Calculated properties

compound	space group	system	method	remark	ionization energy [eV]	experimental value
Hf$_2$SSe$_2$Te	-	2D slab	rev-vdW-DF2	doubtful	4.99	-
MgZn$_4$S$_5$ (magnesium zinc sulfide)	-	(11-20) slab, slab thickness of about 8 Å, indexed in the ordered cell, S atoms nearest the surface replaced with Te	revPBE	-	5.52	-
SrFe2As2	I4/mmm	(101) surface, 3.8 Å film	GGA-PBEsol	doubtful	4.46	-
MgNSe3	-	sheet	GGA-PBEsol	-	5.40	-
Cd$_2$ZnS$_2$Se(11-20) slab	P3m1, #156	4.1 Å thick film	PBE0@PBE	-	7.05	-
WMoS$_3$Se	Pm, #6	2D slab, 1L	HSEsol	doubtful	6.30	-
zirconium disulphide	P6$_3$mc, #186	2D slab, 1L	HSE06@PBE	-	6.95	ZrS2 (P-3m1): ionisation energy 6.9 eV (single crystal, (001) face, photoemission threshold)
BiCuSeO	P4/nmm	(100) surface, 3.9 Å film	PW91	-	3.67	-
InGaTe2	P63mc	sheet, 1 layer	PBE+D3(BJ)	doubtful	5.24	-
tungsten(VI) sulfide	P4/ncc, #130	2D slab, number of layers: 2	SCAN	-	6.05	-
hafnium zirconate(110) slab	I4$_1$/a, #88	5.4 Å thick film	GGA-PBEsol	-	5.31	-
lithium nickel dioxide(100) slab	C2/m, #12	9.5 Å thick film	LDA	-	6.46	-
BiSbBr$_6$	C2, #5	2D slab, number of layers: 2	HSE06+D3(BJ)	-	7.25	-
Sn$_3$S$_2$Se$_4$	C2/m, #12	2D slab, 1L	LDA	-	6.32	-
GaAl$_2$Sb$_3$ (gallium aluminum antimonide)	Imm2, #44	(010) facet, 13.1 Å thick film	r²SCAN	-	4.92	-
Ge3AsP2	-	sheet	r²SCAN	doubtful	5.74	-